HSE predicts that BN (P-6m2) has a calculated smallest valence-to-conduction band gap at the same k-point of 5.789 eV. Experiment gives BN (hexagonal layered, P63/mmc) a smallest direct gap of 6.36 eV (film, 300 K, photocurrent excitation spectroscopy).
r²SCAN predicts that Pt5PdGe2Si (Amm2) has an atomic volume of 15.1 Å^3/atom.
GGA-PBEsol gives Fe3Co3Pt2 (Pmmm) (+2.25% uniaxial strain along [100]) a net magnetic moment μ of 1.76 Bohr magnetons per atom.
GW (G0W0@PBE) predicts that PbSe (Cmcm) has a calculated bandgap of 1.15 eV. Measurements on PbSe (phase not stated) find a band gap of 0.27 eV (300 K, at L point).
HSE06+D3(BJ) predicts that AgCu5I6 (Pm) has a calculated bandgap of 2.50 eV.
r²SCAN predicts that GeC₃O₈ (C2) (+2% uniaxial strain along [100]) has an atomic volume of 9.0 Å^3/atom.
GGA-PBE predicts that NiTa₅Sb₉ (P4/n) has a lattice parameter along the a axis of 8.713 Å and a cell length c of 8.398 Å.
GGA-PBEsol predicts that Sc3InN4 (C2/m) (+2% biaxial strain in the (001) plane, other dimensions held) has an average nearest-neighbor distance of 2.234 Å, a shortest center-to-vertex distance in the In coordination polyhedron of 2.323 Å and a longest In–neighbour distance in the first coordination sphere of 2.359 Å.